Simulation summary

Crystal; Space group; System; Method; Remark; Result; lab value
monoclinic hafnium dioxide; P21/c, No. 14; pair made of an indium atom occupying a hafnium lattice site and a nitrogen atom occupying an oxygen lattice site, charge +1, at a 3-fold site of O, C1 symmetry, local vibrational mode: the only one, mainly a stretch of O-N; r²SCAN; -; "share of the mode's kinetic energy (on the defect's N) 0.56; share of the mode's kinetic energy (on an O 1.41 Å from the defect's N) 0.43"; -
Zr5Sn3C; P63/mcm, No. 193; -; r²SCAN; -; "lattice constant a 8.482 Å; lattice constant c 5.850 Å"; a = 8.427, c = 5.8 Å (diffraction)
α-aluminium oxide; R-3c, No. 167; mercury atom occupying an aluminum lattice site, charge state -1; r²SCAN; such values missed their lab check; "initial-state O 1s binding-energy shift from the perfect crystal (mean over 3 atoms 2.1 Å from the defect's centre) -0.48 eV; initial-state O 1s binding-energy shift from the perfect crystal (mean over 3 atoms 2.5 Å from the defect's centre) -1.05 eV; initial-state O 1s binding-energy shift from the perfect crystal (mean over 3 atoms 3.0 Å from the defect's centre) -0.18 eV; initial-state O 1s binding-energy shift from the perfect crystal (mean over 3 atoms 4.2 Å from the defect's centre) -0.64 eV; initial-state O 1s binding-energy shift from the perfect crystal (one atom 4.3 Å from the defect's centre) -0.52 eV"; -
tetragonal (P42/nmc) Hf0.5Zr0.5O2 with Gd on 12.5% of the cation sites and compensating vacancies on 3.12% of the O sites; -; clamped to the polar phase's (001) plane at 0% biaxial strain, in its own lowest orientation, one quasi-random Hf14Zr14Gd4O62 cell; LDA; "the same calculation in r2SCAN+rVV10 missed its lab check; the tetragonal cell is distorted, and is tetragonal only on average"; "mean static permittivity (at fixed strain) 29.4; static permittivity normal to the film (at fixed strain, with its fourfold axis in the film's plane) 28.5; lowest principal static permittivity (at fixed strain) 26.9; middle principal static permittivity (at fixed strain) 29.6; highest principal static permittivity (at fixed strain) 31.8"; -
amorphous SiO2 surface with an OH density of 4.1 nm⁻²; -; "reaction O-[C3H9Si]* + Hf(MeCp)2Me(OMe) → O-Hf(MeCp)2(OMe)* + [C3H9Si]Me (Hf(MeCp)2Me(OMe) = methoxo(methyl)bis(methylcyclopentadienyl)hafnium) at a full inhibitor layer of (dimethylamino)trimethylsilane (bound by SiMe3(NMe2) + H* → SiC3H9* + C2H7N; 2.8 per nm²), less one molecule per cell,, 1.45 nm² periodic slab model"; r²SCAN+rVV10; "not checked against measurements; one patch of a glass that a learned potential made; the separated products may be too high; the slab has a lower form"; reaction energy (from the separated reactants to the separated products) -0.38 eV; -
gas-phase dissociative ionization e⁻ + SiH3(NMe2) → SiH3 + NMe2⁺ + 2 e⁻; -; -; PBE0-D3(BJ)//ωB97X-D3(BJ); "not checked against measurements; a ground state's spin is unsure; the ion is taken intact, though it has a lower isomer"; thermochemical threshold energy at 0 K 12.28 eV; -
NiSi; Pnma; Fe migration by the vacancy mechanism, on Ni's site, paired with a vacancy of Ni, axes b < a < c; RPBE on r²SCAN geometries; "not checked against measurements; an upper bound; activation energies built on it missed their lab check"; "migration barrier (along [010]) 2.42 eV; upper bound on the migration barrier (in all three dimensions) 2.87 eV; top of the highest hop in which the guest moves (above the lowest guest-vacancy pair) 2.42 eV"; -
SiON wet-etch step in which HF2⁻ cleaves the Si-O bond of the model cluster Si(NH2)2(OH)-OSiH3 in water; -; extra explicit waters: 3, etchant: 1 M, mechanism: associative; B3LYP-D4/C-PCM; "this method missed its lab check; probably overstates the barrier, as another protonated group would leave first"; Gibbs energy rise at 25 °C (between the two points that set ωB97M-V's barrier) 66.0 kJ/mol; -
Ga-substituted Al0.67Sc0.33N in the rocksalt structure (Ga cation-site fraction 25%); -; 0 GPa, Al20Sc16Ga12N48 quasirandom supercell, single configuration; HSE06 on r²SCAN+rVV10 geometries; this method missed its lab check; calculated band gap (counting any defect levels) 2.8 eV; -
amorphous InGaZnO_x (In/Ga/Zn molar ratio 2/1/1); -; 18 Ga atoms, quenched, defect-free, sample ID 5; r²SCAN with semicore states; "such values missed their lab check; a learned potential made the glass"; "mean size of the quadrupole coupling C_Q of ⁷¹Ga (over all) 17.4 MHz; mean size of the quadrupole coupling C_Q of ⁷¹Ga (over the 17 bonded to 4 O) 17.7 MHz"; -
bare W(110); -; "Hf atom (in Br4Hf; bonded to 4 Br, and to 4 W of the surface) of reacted HfBr4 (split into Br2Hf (on W) and 2 × Br (on W)), coverage 0.88 per nm²"; r²SCAN on r²SCAN+rVV10 geometries; other products may be lower; "Bader charge of Hf (ground state) 1.45 e; Bader charge of Hf (with the core hole, counting its charge) 0.94 e; adsorbate's gain of Bader electrons with the core hole (which overstates the charge transfer) 1.39"; -
2H-WSe2 (P63/mmc) with 6.25% of the Se atoms replaced by P (2.0×10²¹ cm⁻³); -; periodically doped bulk layered solid, neutral dopants, cell held at the pristine r2SCAN+rVV10 size and shape, no spin-orbit interaction; LAK on r²SCAN+rVV10 geometries; the same calculation in HSE06 missed its lab check; calculated change in the band gap (undoped host with as many holes in jellium) 0.001 eV; -
one F atom replacing one O atom in a-InGaZnO4 at a reduced density of 4.75 g/cm³; -; E_F = E_C, μ = ½E(F2) and ½E(O2), site with original d(O–Ga) = 1.83 Å, d(O–Zn) = 2.00 Å, d(O–In) = 2.06 Å; HSE06 (relaxed in HSE06); "a learned potential made the glass; not checked against measurements; one site in one model"; formation energy (charge +1) -0.19 eV; -
B + Cr system (two neutral atoms in free space); -; lowest state identified, atoms colliding head-on, vs. initial relative kinetic energy; scalar-relativistic LDA; not checked against measurements; "distance of closest approach (at 1 eV) 1.309 Å; distance of closest approach (at 3 eV) 1.227 Å; distance of closest approach (at 10 eV) 1.067 Å; distance of closest approach (at 30 eV) 0.885 Å; distance of closest approach (at 100 eV) 0.683 Å; distance of closest approach (at 300 eV) 0.4951 Å"; -
reaction Si(CH3)(N(C(CH3)(NCH3))(CH3))* → SiN(C(CH3)(NCH3))(CH3)* + CH3* on Cu(111); -; -; harmonic transition-state theory on r²SCAN+rVV10//rev-vdW-DF2; the same calculation in rev-vdW-DF2 missed its lab check on barriers; "log10 of the forward rate constant in s⁻¹ (200 °C) -2.7; log10 of the forward rate constant in s⁻¹ (300 °C) -0.1; log10 of the forward rate constant in s⁻¹ (400 °C) 1.8; log10 of the backward rate constant in s⁻¹ (300 °C, per site at unit coverages) 6.6"; -
clean (110) facet of Mo; -; "reaction MoOCl4 → MoOCl3* + Cl* at a full inhibitor layer of butanal (bound by butanal → C4H7O* + ½ H2; 5.9 per nm²), less one molecule per cell,, 1.54 nm² periodic slab model"; optB88-vdW//r²SCAN+rVV10; "not checked against measurements; a product has no bond to the surface, and might desorb"; reaction energy (from the separated reactants to the adsorbed products) -1.77 eV; -
CH3COOH(aq) + Si(CH3)(OSiH3)3(aq) → Si(CH3)(OSiH3)2(OC(O)(CH3))(aq) + SiH3(OH)(aq); -; undissociated species, c = 1 mol/L, pure H2O as implicit solvent only; LC-ωPBE-D3(BJ)/SMD//B3LYP-D4; checked against only a few measurements; Gibbs energy of reaction at 25 °C 27.4 kJ/mol; -
polar o-ZrO2 with 6.25% of the cations replaced by Ge; -; +3% biaxial strain relative to the polar phase's (001) plane, lowest-energy orientation for this phase, one Zr30Ge2O64 SQS cell; r²SCAN+rVV10; -; "effective coordination number of Ge 5.5; mean bond length of Ge 1.915 Å; effective coordination number of Zr 6.1; mean bond length of Zr 2.132 Å; effective coordination number of O 3.0; mean bond length of O 2.113 Å"; -
strontium-doped ZrO2 in the polar Pca2_1 phase, Sr on 3.12% of cation sites with compensating V_O on 1.56% of O sites; -; (001)-oriented film at +1% biaxial strain, single Zr31SrO63 special quasirandom structure; r²SCAN+rVV10; not checked against measurements; "lattice constant a 5.334 Å; lattice constant b 5.117 Å; lattice constant c 5.075 Å"; -
amorphous In-Ga-O with In:Ga = 1:2; -; "O atom (bonded to 3 Ga; 2.88 Å from the defect) at an O vacancy (charge +2; the missing O was bonded to 1 In and 2 Ga; nearest metals Ga at 2.1 Å, In at 2.1 Å, Ga at 2.2 Å, Ga at 2.6 Å and Ga at 3.4 Å)"; r²SCAN; "not checked against measurements; a learned potential made the glass; includes a lasting rearrangement of the glass; without the cell's charged background, about 0.2 eV higher per unit of positive charge; with the core hole its sign may differ"; "initial-state O 1s binding-energy shift (relative to its element's mean in the defect-free film) 0.86 eV; initial-state O 1s binding-energy shift (relative to the same atom without the defect) 0.24 eV"; -
4H-carborundum; -; pair made of a phosphorus atom occupying a carbon lattice site and the nitrogen interstitial, 4H polytype, charge 0, C1 symmetry, local vibrational mode: the highest of 2 found about its light atoms, an asymmetric C-N-Si stretch; PBEsol at r²SCAN's lattice; -; harmonic wavenumber 1307 cm-1; -
uncovered (111) face of rhodium; -; N atom (bonded to H, C and N, and to Rh of the surface) of intact adsorbed benzotriazole, coverage 1.01 × 10¹⁴ cm⁻²; r²SCAN on r²SCAN+rVV10 geometries; -; "Bader charge of N (ground state) -0.85 e; Bader charge of N (with the core hole, counting its charge) -0.95 e; adsorbate's gain of Bader electrons with the core hole (which overstates the charge transfer) 0.81"; -
the gas-phase ion-pair formation e⁻ + TiCp2Me → TiCp2⁺ + CH3⁻ + e⁻; -; -; PBE0-D3(BJ)//ωB97X-D3(BJ); not checked against measurements; thermochemical threshold energy at 0 K 7.88 eV; -
dissociative attachment process e + OsOF2 → F⁻ + OsOF in the gas phase; -; -; PBE0-D3(BJ)//ωB97X-D3(BJ); not checked against measurements; thermochemical threshold energy at 0 K 1.55 eV; -